{"formula": "Sn3Si3N8", "sg": "Pm", "xc": "DFT (LDA)", "volume [Å³/atom]": 13}
{"formula": "zinc-blende GaAs(110) surface", "sg": "F-43m", "case": "12.2 Å thick", "experimental value": "electron affinity 4.07 eV (single crystal, (110) face, photoelectric threshold minus gap)", "xc": "DFT-PBE", "electron affinity [eV]": 4.0}
{"formula": "MnCrGe2(110) surface", "sg": "Fm-3m", "case": "8.2 Å thick", "xc": "DFT (LDA)", "mean distance to the nearest neighbour [Å]": 2.489, "distance between the film's outermost nuclei [Å]": 6.530, "shortest distance between two atoms [Å]": 2.456}
{"formula": "SnGeO4(001) surface", "sg": "P21/c", "case": "5.1 Å thick", "xc": "DFT-PBE", "surface energy [J/m2]": 1.1}
{"formula": "Zr2Ga", "sg": "I4/mcm", "case": "neutral vacancy on the Ga sublattice, supercell of 24 atoms, under zirconium-rich conditions", "xc": "DFT-r2SCAN", "remark": "doubtful: it includes the strain energy of another functional's geometry", "defect formation energy [eV]": 1.1}
{"formula": "β-Sn3N4(0001) surface", "sg": "P63/m", "case": "8.6 Å thick", "experimental value": "Sn3N4 (Fd-3m): ionisation energy 5.9 eV (film)", "xc": "r2SCAN+rVV10", "ionization energy [eV]": 5.9}
{"formula": "AgCu2Sn2", "sg": "C2/m", "xc": "PET-OMAD-S (machine-learned potential)", "shear modulus (Hill average) [GPa]": 14.25, "Young's modulus (Hill average) [GPa]": 40.39}
{"formula": "4H-ZnS", "sg": "P63mc", "case": "(11-20) surface, 7.6 Å film", "experimental value": "bulk ZnS (4H, P63mc): band gap 3.85 eV", "xc": "DFT-PBE", "calculated smallest direct gap [eV]": 3.118}
{"formula": "Mo2SeTe3", "sg": "P3m1", "case": "neutral Se on the Mo site (next to 3 Se and 3 Te), supercell of 24 atoms", "xc": "rev-vdW-DF2", "mean outward shift of the defect site's first shell of neighbours [Å]": 0.176, "largest shift of a host atom [Å]": 0.252}
{"formula": "BeZn2S2Te(010) surface", "sg": "Imm2", "case": "5.9 Å thick", "xc": "DFT-PBE", "surface energy [J/m2]": 0.4}
{"formula": "Se5S", "sg": "C2", "xc": "PBE+D3(BJ)", "lattice constant a [Å]": 12.16, "lattice constant b [Å]": 4.148, "lattice constant c [Å]": 6.991}
{"formula": "YPdAl", "sg": "P31m", "case": "Zn substituting for Pd (9-fold site), 1 in 9", "xc": "DFT-PBE", "remark": "doubtful: it includes the strain energy of another functional's geometry", "substitution energy [eV]": 1.1}
{"formula": "NiSi3P4", "sg": "I-42m", "experimental value": "a = 5.16, c = 10.35 Å (diffraction)", "xc": "DFT-PBEsol", "lattice constant a [Å]": 5.167, "lattice constant c [Å]": 10.33}
{"formula": "HfSi", "case": "(100) film, thickness ~14 Å, Zr replacing the outermost Hf atoms", "xc": "DFT-PBE", "mean distance to the nearest neighbour [Å]": 2.573, "height between the outermost atoms [Å]": 12.31, "distance from a replaced site to the nearest atom of the rest of the film [Å]": 2.626}
{"formula": "InGaAlP3", "sg": "P3m1", "case": "(11-20) surface, 7.9 Å film", "xc": "DFT-PBEsol", "calculated smallest direct gap [eV]": 1.517}
{"formula": "TiP(11-20) surface", "sg": "P63/mmc", "case": "3.5 Å thick", "xc": "DFT-PBEsol", "density of states within about 0.2 eV of the Fermi level [states/eV per atom]": 0.588}